First-principles data

Compound, Space group, Case, Method, T_N (fit to magnetic configurations) [K], experiment
MnSnO3, R3c, transition: Néel, "r2SCAN fit to orders, Monte Carlo", 82, -
double perovskite Ba2NiMoO6, Fm-3m, transition: Néel, "r2SCAN+U fit to orders, Monte Carlo", 37, "Néel temperature 64.3 K (for Ni, of the Ni moments, by neutron diffraction, on a powder)"